First-principles data

Q: What does DFT-PBEsol give for a neutral Co vacancy (next to 6 Co, 2 Ge and 5 Si) in Co4GeSi3 [R3] (32-atom cell, from the pure elements) (remark: doubtful: it includes the strain energy of another functional's geometry)?
A: The defect formation energy is 1.23 eV.

Q: What does DFT-PBE give for a (001)-oriented surface of manganese ditelluride (MnTe₂) [Fd-3m, #227] (t_film = 5.5 Å) (remark: doubtful)?
A: The density of states within about 0.2 eV of the Fermi energy is 0.562 states/eV per atom.

Task: estimate the DFT-PBEsol result for a neutral Sn vacancy in Zn2Sn3O8 [P63mc] (26-atom cell, from the pure elements).
Answer: defect formation energy 10.16 eV

Task: estimate the DFT-PBE result for a (001)-oriented surface of fcc palladium (t_film = 9.8 Å).
Answer: work function 5.08 eV
In the lab, Pd (Fm-3m) shows a work function of 4.99 eV (value at 0 K, vacuum thermionic emission).

Task: estimate the PET-MAD-S 1.6 (machine-learned potential) result for Mg₂PBr [R3m, #160].
Answer: volume per atom 27.3 Å³ per atom

Q: What does DFT-r2SCAN give for P_C in NbVCO [R3m, #160] (14.3% P doping)?
A: The density of states within about 0.4 eV of the Fermi energy is 0.478 states/eV per atom.

Q: What does DFT-HSE06 give for a (100)-oriented surface of IrSbS [Pmn2₁, #31] (t_film = 5.8 Å) (remark: doubtful: the step to a band edge, which was taken from another method's bands, may not hold here)?
A: The calculated band gap is 0.00 eV.

Task: estimate the HSE06@PBE result for 4H-SiC [P63mc].
Answer: calculated direct band gap 4.417 eV
Experiment gives SiC (cubic, F-43m) a smallest direct gap of 6.0 eV (300 K).

Task: estimate the DFT-r2SCAN result for a (311)-oriented surface of diamond-cubic germanium [Fd-3m, #227] (8.7-Å-thick slab passivated with hydrogen) (remark: doubtful: it includes the strain energy of another functional's geometry).
Answer: surface formation energy with respect to the bulk and H₂ molecules 0.523 J/m2

Task: estimate the DFT-PBEsol result for ordered Mg₀.₇₅Cd₀.₂₅F₂ [Cmcm, #63].
Answer: unit cell dimension a 6.359 Å, b 13.54 Å and cell length c 6.687 Å

Task: estimate the DFT-PBE result for Bi_Se in WSSe [P-6m2, #187] (site fraction 1/8) (remark: doubtful: it includes the strain energy of another functional's geometry).
Answer: energy of substitution 2.36 eV

Q: What does DFT-r2SCAN give for a (11-20)-oriented surface of PdHfO₃ [R-3, #148] (t_film = 11.0 Å) (remark: doubtful: the cells may differ in a second way, such as a distortion that only some of them made, so their differences needn't come from the stated change)?
A: The calculated band gap is 0.78 eV.

Q: What does Stillinger-Weber (force field) give for a (10-10)-oriented surface of wurtzite zinc sulphide [P6₃mc, #186] (t_film = 6.6 Å)?
A: The surface energy is 1.03 J/m2.

Task: estimate the DFT-PBE result for a (100)-oriented surface of LaPd₂Ge₂ [I4/mmm, #139] (t_film = 4.3 Å).
Answer: work function 3.83 eV

Q: What does DFT-HSE06 give for a (010)-oriented surface of α-PbO2-type titania (t_film = 11.0 Å)?
A: The CBM depth below vacuum is 4.02 eV.
In experiments on TiO2 (phase not stated), the electron affinity is 4.1 eV (from conduction band minimum versus vacuum).

Task: estimate the vdW-DF-cx result for O substituting for F in RhF3 [R-3c] (4.17% O).
Answer: calculated max. energy gap near EF 0.376 eV and calculated energy gap between occupied and unoccupied states 0.376 eV

Q: What does DFT (LDA) give for BaGa₂Au₃ [P-3m1, #164]?
A: The calculated band gap is 0.00 eV.

Q: What does WC give for Ga₄AlB₃N₄As₄ [P3m1, #156] (remark: doubtful: it includes the strain energy of another functional's geometry)?
A: The energy of mixing ΔE_mix (reference states: GaAlNAs and GaBNAs, both in space group P3m1) is 46.45 meV atom⁻¹.

Task: estimate the DFT (LDA) result for a (001)-oriented surface of GaAl₂As₃ [Immm, #71] (t_film = 16.8 Å).
Answer: work function 4.67 eV

Q: What does DFT-PBEsol give for KHgSb [P6₃/mmc, #194]?
A: The unit cell dimension a is 4.802 Å.
Experiment gives it a = 4.78, c = 10.22 Å (powder diffraction).

Task: estimate the MACE-MPA-0 (machine-learned potential) result for ordered In₀.₅Ga₀.₅P₀.₂₅Sb₀.₇₅ [Amm2, #38].
Answer: volume per atom 30.4 Å³ per atom

Q: What does DFT-PBE give for a (001)-oriented surface of ordered Ge₀.₅Si₀.₅O₂ [P2₁, #4] (t_film = 21.4 Å)?
A: The surface energy is 1.41 J/m2.

Q: What does PBEsol+D3 give for neutral P_Ga (site 4 of 5) in InGa₅P₅Sb [P3m1, #156] (periodic cell with 36 atoms)?
A: The calculated energy gap between occupied and unoccupied states is 0.000 eV.

Q: What does PBE+D3(BJ) give for an isolated sheet of SnPt₂SSe₅ [Cm, #8] (2 monolayers)?
A: The calculated band gap is 0.69 eV.

Task: estimate the DFT-PBE result for SiGe [P3m1].
Answer: volume per atom 22.1 Å³ per atom

Task: estimate the PET-OMat-S (machine-learned potential) result for ordered Cd₂.₅Zn₀.₅PBi [Cmmm, #65].
Answer: bulk modulus K 31 GPa

Q: What does PBEsol+D3(BJ) give for a neutral O vacancy (site 2 of 3) in BaSr4O5 [Immm] (30-atom cell) (remark: doubtful: a missing or small moment may come from starting with too little spin, or none)?
A: The total spin moment per cell is 0.000 Bohr magnetons and the largest local spin magnetic moment μ_spin is 0.000 Bohr magnetons.

Task: estimate the DFT-HSE06 result for ordered ScIn₀.₅Al₀.₅O₃ [R3, #146].
Answer: calculated band gap 5.49 eV

Task: estimate the r²SCANh result for a sheet of ZrSnS4 [P2/m] (2 layers).
Answer: calculated band gap 1.05 eV

Task: estimate the DFT-PBE result for ordered Li₂Se₀.₂₅S₀.₇₅ [Pm-3m, #221].
Answer: unit cell dimension a 5.782 Å

Task: estimate the rev-vdW-DF2 result for an isolated sheet of HfVSe₄ [C2/m, #12] (2 monolayers).
Answer: work function 5.59 eV

Task: estimate the DFT-r2SCAN result for a (0001)-oriented surface of α-rhodium sesquioxide (t_film = 4.6 Å).
Answer: CBM depth below vacuum 4.72 eV